{"compound": "GaN", "space_group": "P63/mmc", "method": "PET-OMat-S (machine-learned potential)", "mean atomic volume [Å^3/atom]": 12, "lab value": "GaN (P63mc): volume 11.52 Å³/atom (diffraction)"}
{"compound": "ordered CuIn0.5Ga0.5O2", "space_group": "P-3m1", "system": "superlattice with a 1 + 1 repeat", "method": "GGA-PBE", "heat of formation [eV/atom]": -1.2}
{"compound": "PtCd2Zn", "space_group": "Pmm2", "method": "PET-MAD-S 1.6 (machine-learned potential)", "heat of formation [eV/atom]": -0.2}
{"compound": "TaWSiGe", "space_group": "Pmm2", "system": "superlattice with a 1 + 1 repeat", "method": "MACE-MPA-0 (machine-learned potential)", "remark": "doubtful: it relaxed to a cell whose proportions differ from the given one's by over 8%", "B_0 [GPa]": 178}
{"compound": "ordered Hf0.5Zr0.5NbS4", "space_group": "P2/m", "method": "LDA", "remark": "doubtful: it includes the strain energy of another functional's geometry", "heat of formation [eV/atom]": -1.4}
{"compound": "ordered Mo0.5W0.5SSe", "space_group": "P-6m2", "system": "superlattice with a 1 + 1 repeat", "method": "r²SCAN", "remark": "doubtful: it includes the strain energy of another functional's geometry", "heat of formation [eV/atom]": -0.8}
{"compound": "NaAgSe", "space_group": "P4/mmm", "system": "superlattice with a 2 + 2 repeat", "method": "SevenNet-l3i5 (machine-learned potential)", "heat of formation [eV/atom]": -0.6}
{"compound": "BaAuBi", "space_group": "P63/mmc", "method": "PET-OMAD-S (machine-learned potential)", "heat of formation [eV/atom]": -0.8}